r2SCAN+rVV10 run on magnesium scandium telluride (MgSc2Te4) [C2/m] finished: volume = 28.7 Å³ per atom
r²SCAN run on hafnium nickel nitride (Hf2Ni5N) [Pmmm] finished: volume = 12.3 Å³ per atom
r²SCAN run on Zr3Pt4Sb4 [Cm] finished: volume = 23.2 Å³ per atom
r²SCAN run on Ge [Ia-3] finished: volume = 21.1 Å³ per atom [experiment: Ge (Fd-3m): volume 22.64 Å³/atom (298 K, diffraction)]
r2SCAN+rVV10 run on scandium aluminum zirconium selenide (ScAlZrSe5) [Pnma] finished: volume = 26.6 Å³ per atom
r²SCAN run on Hf2GeN4 [P4_122] finished: volume = 12.2 Å³ per atom
r2SCAN+rVV10 run on CrSn3P4 [P2/c] finished: volume = 20.3 Å³ per atom
r²SCAN run on Zr-Nb-Sn compound Zr3Nb2Sn3 [I4/m] finished: volume = 21.1 Å³ per atom
r²SCAN run on YAl3N4 [Pca21] finished: volume = 11.7 Å³ per atom
r²SCAN run on Ag7Mg7Fe3AlO3F27 [P3] finished: volume = 12.0 Å³ per atom
r²SCAN run on Li-Fe-Pt compound LiFe2Pt9 [P4/mmm] finished: volume = 14.5 Å³ per atom
r²SCAN run on Zr-Mn-Sn compound Zr2Mn5Sn3 [I4/mmm] finished: volume = 18.9 Å³ per atom
r²SCAN run on yttrium iron boride (YFeB) [P4/nmm] finished: volume = 15.9 Å³ per atom
r²SCAN run on Nb-Fe-Zn compound Nb3Fe8Zn [P3m1] finished: volume = 13.2 Å³ per atom
r²SCAN run on CaTi5Ag [R3m] finished: volume = 19.6 Å³ per atom
r2SCAN+rVV10 run on NiCO3·5H2O [P-1] finished: volume = 7.3 Å³ per atom
r2SCAN+U+rVV10 run on manganese chromium fluoride (MnCrF7) [C2] finished: volume = 11.2 Å³ per atom
r²SCAN run on manganese nitride (Mn4N3) [I4/mmm] finished: volume = 10.1 Å³ per atom
r2SCAN+rVV10 run on mercury zinc telluride (Hg2Zn3Te5) [Cmc2_1] finished: volume = 30.5 Å³ per atom
r²SCAN run on V-Zn-Sn compound V6ZnSn [I4_1/amd] finished: volume = 14.8 Å³ per atom
r2SCANh run on MnBr2 [P-3] finished: volume = 26.9 Å³ per atom
r²SCAN run on gadolinium aluminum oxide (GdAlO2) [P-3] finished: volume = 12.5 Å³ per atom
r2SCAN+U run on Li2Ni5MnO8 [Cmcm] finished: volume = 8.9 Å³ per atom
r2SCAN+U run on magnesium nickel cobalt oxide (MgNi3CoO6) [C2] finished: volume = 9.6 Å³ per atom
r²SCAN run on FeCo2Cu [P4/nmm] finished: volume = 11.3 Å³ per atom
r2SCAN+rVV10 run on calcium ruthenium oxide (Ca2RuO5) [P2_1/c] finished: volume = 12.4 Å³ per atom
r2SCAN+rVV10 run on mercury selenide (Hg3Se2) [R-3m] finished: volume = 25.8 Å³ per atom
r2SCAN+rVV10 run on Au2ZrOSe4 [P1] finished: volume = 24.0 Å³ per atom
GGA-PBEsol run on YFe2SiC [Cmcm] finished: volume = 12.7 Å³ per atom
r2SCAN+rVV10 run on FeCN3H6S2 [P-1] finished: volume = 11.7 Å³ per atom
r²SCAN run on CaBe3O4 [P-62c] finished: volume = 9.8 Å³ per atom
r²SCAN run on niobium chromium carbide (Nb2Cr4C3) [P4/nmm] finished: volume = 11.8 Å³ per atom